First-principles data

DFT (PBE) predicts that orthorhombic Fe7Ga5BSi2 in Pmma, no. 51 has a volume of 12 Å³ per atom.
PET-OMAD-S (machine-learned potential) predicts that cubic cesium antimonide (at 1.5 gigapascals) has a volume of 41 Å³ per atom.
DFT (PBEsol) gives monoclinic CoV2Se4 in C2/m, no. 12 a volume of 16 Å³ per atom.
DFT (PBE) predicts that rhombohedral Hf2CO in R-3m, no. 166 has a volume of 12 Å³ per atom.
DFT (PBEsol) gives YBi2 in Cmce a volume of 29 Å³ per atom.
Experiment gives InP (F-43m) a volume of 25.27 Å³/atom (diffraction). r2SCAN meta-GGA gives wurtzite InP in P63mc a volume of 26 Å³ per atom.
As measured, BP (F-43m) has a volume of 11.77 Å³/atom (diffraction). DFT-LDA predicts that zinc-blende BP in F-43m has a volume of 11 Å³ per atom.
PET-OMAD-S+D3(BJ) (machine-learned potential) gives Cd3SeTe2 in P3m1 (P3m1 order with 33% unlike pairs) a volume of 31 Å³ per atom.
r2SCAN meta-GGA gives orthorhombic Zn3PAs in Cmme, no. 67 (at 4 gigapascals) a volume of 18 Å³ per atom.
Measurements on unstrained CsAuTe (Pmma) find a volume of 39.55 Å³/atom (diffraction). PET-OMat-S+D3(BJ) (machine-learned potential) gives CsAuTe in Pmma (-3.6% biaxial strain in the (001) plane) a volume of 38 Å³ per atom.
r2SCAN meta-GGA gives orthorhombic W2IrPt in Pmm2, no. 25 a volume of 15 Å³ per atom.
CHGNet 0.3.0 (machine-learned potential) predicts that monoclinic ordered Mg0.25Zn0.75O in Cm, no. 8 (at 2.5 gigapascals) has a volume of 12 Å³ per atom.
PET-OMAD-S (machine-learned potential) gives cubic PtAu in Pm-3m, no. 221 a volume of 16 Å³ per atom.
DFT (PBEsol) gives rhombohedral PbSnTe2 in R-3m, no. 166 a volume of 32 Å³ per atom.
DFT (PBEsol) gives cubic ordered Mo0.5W0.5Co2 in F-43m, no. 216 a volume of 12 Å³ per atom.
GFN1-xTB (tight binding) predicts that monoclinic ordered Sn0.3Ge0.4Si0.3 in Cm, no. 8 (under biaxial strain of +3% in the (11-20) plane) has a volume of 27 Å³ per atom.